DFT results

With DFT (PBEsol), we obtain for orthorhombic VNbP₂ in Imm2, no. 44 (remark: doubtful) an electronic density of states near the Fermi level (within about 0.2 eV) of 0.222 states/eV per atom.
With DFT (PBE), we obtain for NiCuAl4 in P4/mmm a calculated bandgap of 0.00 eV.
With DFT (PBE), we obtain for 1H-AlCaSi (under biaxial strain of +1% in the (0001) plane) a perpendicular strain ε⊥ along the (0001) normal of -0.471 %.
With DFT (r2SCAN), we obtain for pyrite-type PtSb2 in Pa-3 (+3% biaxial strain in the (001) plane) an electronic density of states near the Fermi level (within about 0.4 eV) of 0.192 states/eV per atom, a strain energy per atom of 32.54 meV per atom and an avg. in-plane stress (+ = tension) of 7.018 GPa.
Calculations on tetragonal ordered Sr₀.₅Ca₀.₅AlO₃ in P4/mmm, no. 123 (ε_[001] = +0.75%, uniaxial) with DFT (PBE) yield an average volume per atom of 11.0 Å3/atom.
Calculations on α-quartz germanium(IV) oxide (+2% biaxial strain in (101̄0), no Poisson relaxation) with DFT (PBE) (remark: doubtful) yield a reciprocal of the direction-averaged inverse hole effective mass of 4.687 m_e.
With DFT (PBE), we obtain for tetragonal Ni₅Fe₂Pt₃ in P4/mmm, no. 123 a net magnetization of 0.94 μ_B/atom.
With CHGNet 0.3.0 (machine-learned potential), we obtain for rhombohedral ordered ZnSe₀.₅Te₀.₅ in R3m, no. 160 (ε_[0001] = +1%, uniaxial) (remark: without LO-TO splitting) a top zone-centre optical mode of 168 cm⁻¹.
Calculations on a nanosheet of ordered Hf₀.₅Zr₀.₅S₂ (in-plane εxx = εyy = +6%) with DFT (r2SCAN) yield an ionization potential of 6.92 eV.
With DFT-LDA, we obtain for 4H-Si in P63/mmc a calculated minimum direct band gap of 1.196 eV. As measured, Si (diamond structure, Fd-3m) has a smallest direct gap of 3.35 eV (at Gamma point).
Calculations on Ti2V4TaNbSi8 in Amm2 with SevenNet-l3i5 (machine-learned potential) (remark: doubtful: it relaxed to a cell whose proportions differ from the given one's by over 8%) yield an average volume per atom of 14.4 Å3/atom.
Calculations on hexagonal tantalum diboride with MACE-MPA-0 (machine-learned potential) yield an average volume per atom of 9.2 Å3/atom. When it is measured, the volume is 8.98 Å³/atom (diffraction).
Calculations on hexagonal Ti₂NBr in P6̄m2, no. 187 (under biaxial strain of -2% in the (0001) plane) with PET-OMat-S (machine-learned potential) yield an average volume per atom of 13.3 Å3/atom.
Calculations on cubic tungstia in Pm3̄m, no. 221 with DFT (PBE) yield a calculated minimum direct band gap of 1.778 eV. In experiments on WO3 (P21/c), the smallest direct gap is 3.5 eV (direct optical gap, photoelectrochemical).
Calculations on tetragonal Na₂Tl₂PBr in P4mm, no. 99 with DFT (PBEsol) (remark: doubtful: it includes the strain energy of another functional's geometry) yield a ΔEf of -0.40 eV/atom.
Calculations on hexagonal Rh₅Sc in P6/mmm, no. 191 with MACE-MPA-0 (machine-learned potential) yield an arithmetic mean of the Voigt and Reuss shear moduli of 62.61 GPa, an E_VRH of 167.3 GPa, a C11 of 242.9 GPa, a C12 of 128.6 GPa, a C13 of 115.7 GPa and a C33 of 337.0 GPa.
With DFT (PBEsol), we obtain for a nanosheet of SnGe₂TeS₂Se₃ a ⟨dNN⟩ of 2.528 Å, a geometric thickness (center to center of the outermost atoms) of 3.433 Å, a unit-cell edge length a of 3.583 Å, a cell length b of 19.04 Å and a ⟨d⟩ from the Ge site to its 6 NNs of 2.578 Å.
With MACE-MPA-0 (machine-learned potential), we obtain for monoclinic Ru₃TiO₈ in P2/m, no. 10 an average volume per atom of 11.0 Å3/atom.
With DFT-LDA, we obtain for Pb7S4Se3 in R3m a ΔEf of -0.66 eV/atom.
With PBEsol+D3(BJ), we obtain for CdSnO2 in P4mm an average volume per atom of 15.7 Å3/atom.
With MACE-MPA-0 (machine-learned potential), we obtain for cubic DyCaSrSbO₆ in F4̄3m, no. 216 an average volume per atom of 14.6 Å3/atom.
Calculations on B2 CoFe in Pm-3m (at 12 GPa) with rSCAN yield a calculated bandgap of 0.00 eV. As measured, CoFe (phase not stated) at ambient pressure has a band gap of 0 eV (metallic, no gap).
With PBE+D2, we obtain for tetragonal Ca₅OSe₄ in I4/mmm, no. 139 (P = 8 GPa) a calculated minimum direct band gap of 1.491 eV.
With SevenNet-0 (machine-learned potential), we obtain for tetragonal ordered SrHf₀.₅Ti₀.₅O₃ in P4/mcc, no. 124 a frequency of the highest optical mode at Γ in the computed cell of 829.5 cm⁻¹ and a relative energy E_rel (reference: I4/m ordering) of 7.954 meV per atom.
Calculations on rhombohedral Li₂I₃ in R3̄c, no. 167 (P = 4 GPa) with DFT-LDA yield an average volume per atom of 24.2 Å3/atom.
Calculations on B2 TiNi in Pm3̄m, no. 221 with DFT (PBEsol) yield an average volume per atom of 13.1 Å3/atom. Experiment gives TiNi (P21/m) a volume of 13.64 Å³/atom (diffraction).
With DFT (r2SCAN), we obtain for a nanosheet of ordered InSe₀.₅S₀.₅ (remark: doubtful) an ionization potential of 6.48 eV.
With SevenNet-l3i5+D3(BJ) (machine-learned potential), we obtain for trigonal TiPbBr₆ in P312, no. 149 a C44 of 2.71 GPa and a Hill-averaged Poisson ratio of 0.362.
With DFT-LDA, we obtain for CsPbI2Br in Pmmm (started as P21/m) a ΔEf of -1.34 eV/atom.
Calculations on orthorhombic ZnNiSiO₄ in Pnma, no. 62 with PBE+U yield an average volume per atom of 10.7 Å3/atom.
With DFT (PBE), we obtain for tetragonal CdLi₂SiSe₄ in I4̄, no. 82 an average volume per atom of 24.9 Å3/atom.
Calculations on tetragonal rutile vanadium(IV) oxide (ε_[001] = +2.4%, uniaxial) with SevenNet-0 (machine-learned potential) yield a strain energy per atom of 0.018 meV per atom and a uniaxial stress (tension positive) of -0.246 GPa.